First-principles data

Compound; Symmetry; Theory; Mean atomic volume [A^3/atom]; experimental value
Cu2TiAl; #225; GGA-PBE; 13.7; volume = 13.66 Å³/atom (diffraction)
Cs2ZrI6; Fm-3m; r²SCAN+rVV10; 43.4; -
Rb4Sn9; I4mm; r²SCAN; 42.1; -
AgAlF5; #15; r²SCAN; 12.8; -
LaCd3Bi3; #8; r²SCAN; 32.9; -
BaCaThO4; #26; r²SCAN; 17.3; -
TlInSe2; #36; optB86b-vdW; 31.3; TlInSe2 (I4/mcm): volume = 27.77 Å³/atom (diffraction)
Ba2Mg4PtZn3; #99; r²SCAN; 25.1; -
AgTaO3; R-3c; HSE; 12.2; AgTaO3 (R3c): volume = 12.10 Å³/atom (diffraction)
Mn5As2Te2; #164; r²SCAN+rVV10; 20.7; -
AgInP2Se6; #163; r²SCAN+rVV10; 24.5; volume = 24.26 Å³/atom (diffraction)
BaCu2Se2; I4/mmm; r²SCAN+rVV10; 21.1; volume = 21.52 Å³/atom (diffraction)